r²SCAN gives Sc6Si in R-3, rhombohedral a maximum on-site magnetic moment of 0.18 Bohr magnetons, a magnetization of 0.00 T, a Fermi-level spin polarization magnitude of 0.00 % and a ferromagnetic stabilization energy relative to the lowest competing magnetic order of -25.5 meV per magnetic atom.
HSE predicts that BCuS2 in P-4m2, tetragonal has a calculated minimum direct band gap of 1.90 eV. Measurements on BCuS2 (I-42d) find a band gap of 3.61 eV (powder, UV-Vis diffuse reflectance).